First-principles data

| crystal | space group | system | theory | remark | magnetization M [μB/atom] | expt. |
|---|---|---|---|---|---|---|
| Mn2IrO4 | P2/m | - | SCAN+rVV10 | - | 1.29 | - |
| FePd<sub>4</sub> intermetallic | I4/m | 120° magnetic spiral | GGA-PBEsol | - | 0.00 | - |
| sodium copper manganese selenide NaCuMnSe<sub>2</sub> | Cm | - | GGA-PBEsol | - | 0.00 | - |
| Mn<sub>3</sub>Pd<sub>5</sub> intermetallic | P4/mmm | magnetic ordering: ferromagnetic | revTPSS | - | 1.73 | - |
| LTO NiLa<sub>2</sub>O<sub>4</sub> | - | under 5 GPa pressure | GGA-PBEsol | - | 0.08 | - |
| EuCuBi intermetallic | P6<sub>3</sub>/mmc | - | GGA-PBEsol | - | 2.33 | saturation moment per atom 2.383 μB (hexagonal ZrBeSi-type, single crystal, in a saturating field, in the basal plane, 2 K, isothermal magnetisation up to 16 T) |
| CrPd<sub>5</sub>Cu<sub>2</sub> intermetallic | I4/mmm | constrained to the CrNi<sub>5</sub>Cu<sub>2</sub> lattice | GGA-PBEsol | - | 0.25 | - |
| Fe<sub>2</sub>CoPd<sub>9</sub> intermetallic | P4/mmm | +2.25% [001]/[100] shear strain | r²SCAN | - | 1.01 | - |
| CmPt2 | Fd-3m | at 3 GPa | HSE | - | 2.37 | - |
| Hf<sub>2</sub>MoCo<sub>6</sub>Al<sub>3</sub> intermetallic | P4/mmm | - | r²SCAN | - | 0.46 | - |
| oxygen | P4<sub>1</sub>2<sub>1</sub>2 | - | rVV10 | - | 1.00 | - |
| magnesium cadmium cobalt telluride MgCdCo<sub>2</sub>Te<sub>4</sub> | I-4m2 | - | BEEF-vdW | - | 0.24 | - |
| MnAl<sub>2</sub>Ga intermetallic | P6<sub>3</sub>/mmc | AFM ↑↓↑↓ | MGGAC | - | 0.00 | - |
| Fe<sub>3</sub>GeO<sub>4</sub> | I-42m | constrained to the Cu<sub>3</sub>GeO<sub>4</sub> lattice | TM | - | 1.30 | - |
| Ba2FeTaO6 | P4/mmm | - | GAM | not the ground state | 0.47 | - |
| MnCo<sub>2</sub>Ni intermetallic | I-4m2 | constrained to the WCo<sub>2</sub>Ni lattice | r²SCAN | - | 1.97 | - |